WRh3 (space group I4/mmm), (100) surface, 9.5 Å film by r2SCAN+SOC -> WF 4.85 eV
TaWMo2Se8 (space group Imm2) by GFN1-xTB (tight binding) -> density of electronic states g(E) within roughly 0.4 eV on either side of the Fermi level 0.373 states/eV per atom
SnSe2, free-standing 2D crystal by r2SCAN meta-GGA -> electron affinity 5.24 eV
Sc2NO (space group R-3m) by AM05 -> density of electronic states g(E) within roughly 0.4 eV on either side of the Fermi level 0.257 states/eV per atom
Mg2Sc3Ag3 (space group C2/m), neutral Sc vacancy (next to 8 Ag and 6 Sc), 32-atom cell by DFT (PBEsol) (remark: doubtful: it relaxed to a cell whose proportions differ from the given one's by over 8%) -> density of electronic states g(E) within roughly 0.4 eV on either side of the Fermi level 0.825 states/eV per atom
SrYAuSe3 (space group Cmcm), Br dopant on a Se site (Br_Se) (6-fold site), 1 out of 18 by HSE06 hybrid DFT -> calculated max. energy gap near EF 1.983 eV, calculated E_LUMO − E_HOMO 0.000 eV
AsOF (space group Cc), Ni dopant on an As site (Ni_As), 1 out of 12 by HSE06 hybrid DFT -> calculated max. energy gap near EF 2.256 eV, calculated E_LUMO − E_HOMO 2.220 eV, net magnetic moment of the simulation cell (spin only) 3 Bohr magnetons, maximum spin magnetic moment on a single atom 2.089 Bohr magnetons
TlKS (space group Pnma) by MN12-SX -> energy at which optical absorption first reaches 10 per micrometre 3.080 eV, optical reflectance for 589 nm light 20.18 %, index of refraction at 589 nm 2.631, extinction coefficient at 589 nm 0.008, index of refraction at 193 nm 1.033, extinction coefficient at 193 nm 1.697
Fe5S4 (space group I4/m) by r2SCAN meta-GGA (remark: doubtful: it includes the strain energy of another functional's geometry) -> formation energy -0.15 eV per atom
Au2Ag8Zn (space group C2/m) by PET-MAD-S 1.6 (machine-learned potential) (remark: without LO-TO splitting) -> highest phonon wavenumber at q = 0 (without LO–TO splitting) 151 cm^-1
Na2CoSnO4 (space group P2/m), F dopant on an O site (F_O) (3-fold site), 1 out of 16 by r2SCAN+rVV10 -> net magnetic moment of the simulation cell (spin only) 11.06 Bohr magnetons, maximum spin magnetic moment on a single atom 2.496 Bohr magnetons
RbKSc2As2O (space group I4mm), (100) surface, 10.8-Å-thick slab by r2SCAN meta-GGA -> WF 2.52 eV
Nb2WTiO8 (space group Cmmm), (010) surface, 3.4-Å-thick slab by HSE06 hybrid DFT (remark: doubtful: it includes the strain energy of another functional's geometry) -> surface formation energy 1.05 J/m^2
Ca2SF2 (space group P-3m1), (11-20) surface, 9.7-Å-thick slab by r2SCAN meta-GGA -> surface formation energy 0.80 J/m^2
C49 HfSi2 by r2SCAN meta-GGA -> lattice parameter a 3.659 Å, lattice parameter b 14.59 Å, c-axis length 3.640 Å; vs experiment: a = 3.677, b = 14.55, c = 3.649 Å (X-ray diffraction, on the paper's own axes)
CsRb3Cu2As2 (space group Pm), neutral antisite Cs on the Rb sublattice (Cs_Rb) (next to 4 As, 2 Cs, 4 Cu and 4 Rb), 32-atom supercell, elemental reference states by PET-OMat-S (machine-learned potential) -> formation enthalpy -0.02 eV
GaAl3N2As2 (space group P3m1), Ge dopant on an As site (Ge_As) (next to 4 Al), 1 out of 8 by DFT (PBEsol) -> energy of substitution 1.04 eV
YbHg (space group Pm-3m) by r2SCAN meta-GGA (remark: doubtful) -> density of electronic states g(E) within roughly 0.2 eV on either side of the Fermi level 2.023 states/eV per atom, average band velocity magnitude at EF 2.002 10⁵ m/s
CaZr5N6, (010) surface slab, thickness ≈ 15 Å, indexed as {110} in the underlying cubic cell, O substituted for the outermost N by r2SCAN meta-GGA -> density of electronic states g(E) within roughly 0.2 eV on either side of the Fermi level 0.414 states/eV per atom
La3PdZn, (110) film, about 10 Å thick (on the ordered crystal's own axes) by vdW-DF-C09 -> density of electronic states g(E) within roughly 0.2 eV on either side of the Fermi level 1.007 states/eV per atom
Y4PdZn2Al (space group R-3m), (10-10) surface, 5.7-Å-thick slab by r2SCAN+SOC -> WF 3.21 eV
PdAu2Ag5 (space group Pbam), neutral missing Au atom (v_Au), 32-site supercell by r2SCAN meta-GGA -> density of electronic states g(E) within roughly 0.4 eV on either side of the Fermi level 0.274 states/eV per atom
Fr2AsOF5 (space group I4mm), (100) surface, 6.4-Å-thick slab by r2SCAN meta-GGA -> surface formation energy 0.15 J/m^2
W2Fe3Si (space group P6_3/mmc) by HSEsol -> density of electronic states g(E) within roughly 0.4 eV on either side of the Fermi level 0.209 states/eV per atom, spin polarization near the Fermi level 5.68 %, maximum spin magnetic moment on a single atom 2.792 Bohr magnetons